DFT results

DFT-r2SCAN predicts that Sr2LaAl2O7 (I4/mmm) has a spin wave stiffness parameter Dsw of 779 meV Å² and an exchange stiffness A of 2.1 pJ/m. DFT-r2SCAN predicts that Hf2Co3Zn2 (C2/m) has a spin wave stiffness parameter Dsw of 475 meV Å² and an exchange stiffness A of 5.9 pJ/m. DFT-r2SCAN gives Cu2AsO4 (I41/amd) a spin wave stiffness parameter Dsw of 361 meV Å² and an exchange stiffness A of 1.9 pJ/m. When SrRuO3 (Pnma) is measured, the spin stiffness is 94.2 meV Å² (at 10 K, by inelastic neutron scattering, on coaligned single crystals). DFT-r2SCAN gives cubic SrRuO3 (Pm-3m) a spin wave stiffness parameter Dsw of 260 meV Å² and an exchange stiffness A of 3.5 pJ/m.